Simulation summary

crystal  symmetry  system  expt.  method  remark  result
GeSn2N4  P21/m  +1.5% uniaxial strain along [001]  -  DFT-LDA  -  calculated E_gap 0.5 eV
monoclinic SnPdSe4  No. 10  -  -  r2SCAN+rVV10  -  DOS within ~0.2 eV of EF 0.207 states/eV per atom
MoTe4Br  -  nanosheet, +2% in-plane uniaxial strain perpendicular to the shortest lattice vector, other dimensions fixed  -  DFT (r2SCAN)  without LO-TO splitting  maximum zone-center phonon frequency (no LO-TO splitting) 280 cm-1
KLaSn2O6  P4/mmm  at 10 GPa  -  GW (G0W0@PBE)  -  calculated min. direct gap 3.929 eV
cubic Cs2SiF6  No. 225  -  formation enthalpy = -2801 kJ/mol (298 K)  PBEsol+D3  -  ΔHf -3.4 eV per atom
SnSi4C3Ge2  P3m1  -  -  PET-MAD-S 1.6 (machine-learned potential)  -  lowest optical-branch frequency at the BZ center (negative for an imaginary mode) 55.10 cm-1
monoclinic V2Mn2InO10  No. 12  -  -  PBE+U  -  ΔHf -2.0 eV per atom
tetragonal Y2Ti2O5S2  No. 139  12 GPa  -  DFT (r2SCAN)  -  atomic volume 14 Å³ per atom
Hf2GeSiO8  Cmmm  -  -  DFT (PBEsol)  -  εs 21
Cu2Sb-type Mn2Sb  -  -  volume = 18.17 Å³/atom (diffraction)  SevenNet-0 (machine-learned potential)  not the ground state  atomic volume 17 Å³ per atom
hexagonal Zr6MnTe2  No. 189  -  -  DFT (PBE)  doubtful  ΔHf -0.5 eV per atom
orthorhombic Zr2VRu3Si3  No. 38  (001) biaxial strain, ε = +1.2%  -  DFT (PBE)  -  lattice parameter along the a axis 3.716 Å; b-axis lattice constant 11.33 Å; unit-cell edge length c 6.612 Å; volumetric mass density 7.404 g/cm^3; mean NN distance 2.536 Å; smallest first-neighbour distance of ruthenium 2.422 Å
CoNi7Si4  P-3m1  -  -  revPBE  -  DOS within ~0.4 eV of EF 0.605 states/eV per atom
tetragonal InSrN  No. 131  -  -  TPSS  doubtful: it includes the strain energy of another functional's geometry  ΔHf -0.2 eV per atom
Ca2HgGa2O6  R-3m  -  -  PBE+D3  -  calculated E_gap 0.7 eV
tetragonal ordered Sn0.5Ge0.25Si0.25  No. 115  -  -  DFT-LDA  -  K0 61 GPa
hexagonal NiTe  -  -  -  DFT-LDA  doubtful  DOS within ~0.2 eV of EF 0.577 states/eV per atom
RuNiAl2  P4/mmm  -  -  DFT (r2SCAN)  without LO-TO splitting  maximum zone-center phonon frequency (no LO-TO splitting) 392 cm-1
monoclinic TiWAl6  No. 12  +1.5% uniaxial deformation along [010]  -  DFT (r2SCAN)  -  lattice parameter along the a axis 9.183 Å; b-axis lattice constant 3.834 Å; unit-cell edge length c 7.584 Å; volumetric mass density 5.369 g/cm^3; mean NN distance 2.693 Å; smallest first-neighbour distance of titanium 2.694 Å
orthorhombic W3TeO12  No. 38  -  -  HSE06@PBE  doubtful: the step to a band edge, which was taken from another method's bands, may not hold here  calculated min. direct gap 3.036 eV
rhombohedral ordered ZnS0.8Se0.2  No. 160  6 GPa  -  PET-OMat-S (machine-learned potential)  -  atomic volume 19 Å³ per atom
GaSb  -  using the AlSb cell parameters  unstrained GaSb (cubic, F-43m): band gap = 0.7 eV (300 K)  hybrid DFT (HSE06)  -  calculated min. direct gap 0.205 eV
CoRh  P21/m  on the lattice of CoFe  -  DFT (PBE)  -  total magnetic moment per atom 0.8 μB/atom
Sc2Ge2Te5  P-3m1  -  -  GW (G0W0@PBE)  -  calculated E_gap 1.1 eV